First-principles data

## tetragonal C3MoTa2 (I4/mmm, tetragonal), [100] axis strained uniaxially by -3%
PET-OMat-S (machine-learned potential) results
volume: 11 Å³ per atom

## Cd4Mg3ZnTe8 (I-4m2)
mBJ results
hole mass (harmonic mean over directions): 0.387 m_e

## KNaMn2F6 (P21/m)
PBE+U results
volume: 14 Å³ per atom

## trigonal ordered MgS0.5Se0.5 (P3m1, trigonal)
PBE results
volume: 25 Å³ per atom

## monoclinic ordered Cd0.75Zn0.25S0.25Se0.75 (Pm, monoclinic), +0.8% isotropic strain within the (001) plane
PBE results
energy relative to the unstrained cell: 0.646 meV/atom
mean in-plane stress, positive in tension: 0.602 GPa

## face-centered cubic rhenium
PW91+SOC results
density of states within about 0.2 eV of the Fermi level: 0.823 states/eV per atom
mean Fermi velocity: 6.951 10⁵ m/s
Drude plasma energy (mean over directions): 8.946 eV
resistivity times mean free path, ρλ (mean over directions): 4.931 10⁻¹⁶ Ω m²

## trigonal platinum(IV) sulfide (P-3m1, trigonal)
MACE-MPA-0+D3(BJ) (machine-learned potential) results
remark: doubtful: it relaxed to a cell whose proportions differ from the given one's by over 8%; without LO-TO splitting
highest zone-center phonon frequency: 325 cm⁻¹
measured: PtS2 (P-3m1): highest zone-centre phonon = 343 cm⁻¹ (film, Raman)

## NaHF2 (R-3m), -3.6% uniaxial strain along [0001], other dimensions held
MACE-MPA-0 (machine-learned potential) results
energy relative to the unstrained cell: 4.840 meV/atom
uniaxial stress, positive in tension: -3.338 GPa

## monoclinic Cd4MgTe6Zn (Cm, monoclinic), +1% isotropic strain within the (001) plane
PET-MAD-S 1.6+D3(BJ) (machine-learned potential) results
volume: 33 Å³ per atom

## KFeSe2 (C2/c), -1.5% biaxial strain in the (001) plane
PBE results
remark: not the ground state
volume: 27 Å³ per atom

## orthorhombic ordered Si0.5Ge0.5 (Pmma, orthorhombic), -2% isotropic strain within the (010) plane
PBE results
lowest optical phonon at the zone centre (negative if imaginary): 95.71 cm⁻¹

## tetragonal platinum monosulfide (P42/mmc, tetragonal), +1% isotropic strain within the (001) plane
PBEsol results
lowest optical phonon at the zone centre (negative if imaginary): 107.1 cm⁻¹

## SnSe (Cmcm), -1.5% uniaxial strain along [100], other dimensions held
rVV10 results
remark: doubtful: the k-points may have missed a band edge, or a crossing of bands
hole mass (harmonic mean over directions): 0.129 m_e
measured: unstrained SnSe (orthorhombic, Pnma): hole mass = 0.15 m_e (density-of-states)

## tetragonal Ba2O6SnTi (P4/mmm, tetragonal)
PBEsol results
volume: 13 Å³ per atom

## Hf3Ti2Ga3 (P63/mcm), +2.4% biaxial strain in the (0001) plane, other dimensions held
PET-OMAD-S (machine-learned potential) results
energy relative to the unstrained cell: 18.25 meV/atom
mean in-plane stress, positive in tension: 6.432 GPa

## NaNiSn3O8 (Cm)
r2SCAN results
net magnetic moment: 0.1 μB per atom